Computed values

vanadium(II) oxide (P6$_3$/mmc, no. 194) by r²SCAN+U => volume per atom 10 A^3/atom; vs observed: VO (Fm-3m): volume 8.74 Å³/atom (diffraction)
LaYIrO5 (P21) by r2SCAN => volume per atom 12 A^3/atom
Mg$_2$Ga$_2$O$_5$ (Pbam, no. 55) by r2SCAN => volume per atom 10 A^3/atom
KLaTaMoO$_6$ (P1, no. 1) by r2SCAN => volume per atom 13 A^3/atom
ZrFe$_3$Co$_8$Al$_4$ (I4/mmm, no. 139) by r2SCAN => volume per atom 12 A^3/atom
Mn2Al2Sn3Si2 (Immm) by r2SCAN => volume per atom 17 A^3/atom
SiSb$_4$ (R$\bar{3}$, no. 148) by r²SCAN+rVV10 => volume per atom 29 A^3/atom
Cu2NbO3 (C2/m) by r2SCAN => volume per atom 12 A^3/atom